Cs2 Hg2 Mg1 Te4 in I222, temperature: 300
functional: Boltzmann equation in r2SCAN+rVV10
mean width of the phonons, as a share of their frequency, at 300 K by the Boltzmann equation in r2SCAN: 6.65 %

MoTe$_2$ (molybdenum(IV) telluride) in C2/m
functional: r2SCAN meta-GGA
shear modulus: 15 GPa
Young's modulus: 37 GPa

Ba(IO$_3$)$_2$ (barium iodate) in C2/c
functional: r2SCAN+rVV10
volume: 17.9 Å³/atom

O4 S1 Si1 in Pnma
functional: r2SCAN+rVV10
energy of formation: -1.96 eV/atom

Mg2SeS in I-42d
functional: r2SCAN meta-GGA
energy of formation: -1.55 eV/atom

As1 Ho3 S1 Se1 in C2/m
functional: r2SCAN+rVV10, from the optical spectrum
plasma energy of the free electrons: 4.90 eV

O5 Si1 V2(101) surface in P$\bar{1}$
functional: r2SCAN meta-GGA
surface energy: 1.34 J/m2

Ag1 Cd1 Li1 Se4 Sn1 in I$\bar{4}$
functional: r2SCAN meta-GGA
energy of formation: -0.68 eV/atom

BaSe$_2$ (barium diselenide) in C2/c, temperature: 600, bands: hse06, carriers: electrons, doping: 19
functional: phonons at Γ and the response to a field (r2SCAN+rVV10)
static permittivity, as AMSET was given it: 10.8
polar phonon's effective energy: 16 meV

O4 Ti1 V1 in I4$_1$md
functional: r2SCAN+U
remark: without LO-TO splitting
top optical phonon: 819 cm-1

Cu1 Dy1 O3 in Pnma
functional: r2SCAN+U+rVV10
density: 8.57 g/cm³
energy above competing phases: 47 meV/atom

Al6 Ba2 O16 Si2 Sr1(11$\bar{1}$) surface in C2
functional: r2SCAN meta-GGA
surface energy: 1.27 J/m2

C2 Sc1 W1 in R$\bar{3}$m
functional: r2SCAN meta-GGA
phonon-limited resistivity at 300 K along the best direction in r2SCAN: 67.83 μΩ cm
ratio of the highest to the lowest resistivity by direction in r2SCAN: 1.07
phonon-limited resistivity at 77 K by Ziman's formula in r2SCAN: 13.41 μΩ cm
rise of the phonon-limited resistivity with temperature at 300 K in r2SCAN: 0.383 % per K
Drude lifetime of the electrons at 300 K in r2SCAN: 2.5 fs
plasma energy in r2SCAN: 5.22 eV

PdTe$_2$ (palladium ditelluride) in Pnma
functional: DFT (PBEsol)
net moment: 0.00 μB/atom

Al1 N2 Ti1 in R$\bar{3}$m
functional: r2SCAN+rVV10
contrast of the reflectance between polarisations at 633 nm: 49 points

SrCdO2 in Fd-3m
functional: r2SCAN meta-GGA
volume: 14.9 Å³/atom

As7 Cl20 Sb1 in P1
functional: rev-vdW-DF2
net moment: 0.00 μB/atom

O14 Ta6 Ti3 in P$\bar{1}$
functional: r2SCAN+U
energy of formation: -2.79 eV/atom

Ag1 As1 O3 in R$\bar{3}$
functional: HSE06+D3
calculated band gap: 2.33 eV

Al4Ge in R-3m
functional: r2SCAN meta-GGA
bulk modulus: 84 GPa

Hf3 Se5 Te1 in P31m
functional: r2SCAN+D4
volume: 27.0 Å³/atom

As4 Cl6 Cs3 F7 O1 in P1
functional: HSE06 hybrid DFT
electronic permittivity: 2.27
lowest optical vibration at Γ: 19 cm⁻¹
highest vibration at Γ, with the longitudinal shift: 812 cm⁻¹

Al1 Fe5 S8 in F$\bar{4}$3m, double counting: fixed, bands: r2scan, kelvin: 600, wavelength: 5000
functional: r2SCAN+DMFT at 600 K with no U on the anions and a fixed double counting, paramagnetic, from the conductivity under 0.5 eV
plasma energy of the conductivity under 0.5 eV by DMFT: 2.57 eV

Ga6 La4 O15 in Ima2
functional: r2SCAN meta-GGA
volume: 13.6 Å³/atom
experimental value: volume 13.54 Å³/atom (293 K, diffraction)

Ba2AuP in Cmcm
functional: r2SCAN+rVV10
net moment: 0.00 μB/atom

Hf1 N4 Ti1 Zn2 in Pc
functional: r2SCAN meta-GGA
calculated least direct gap: 1.90 eV

Al2 O5 V1 in C2/c
functional: r2SCAN meta-GGA
net moment: 0.00 μB/atom

Al3 Hf2 Ir1(110) surface in Ama2
functional: r2SCAN meta-GGA
surface energy: 2.18 J/m2

Al5 Hf2 Si1(111) surface in P$\bar{4}$m2
functional: r2SCAN meta-GGA
work function: 4.14 eV

LiAgPbSiS4 in I-4
functional: HSE06+D3
volume: 19.9 Å³/atom

Cu2 Nb1 O6 Ta1 in C2/m
functional: r2SCAN+U
density: 5.98 g/cm³
energy above competing phases: 30 meV/atom

Ag1 K2 in I4/mcm
functional: r2SCAN meta-GGA
shear modulus: 5 GPa
Young's modulus: 13 GPa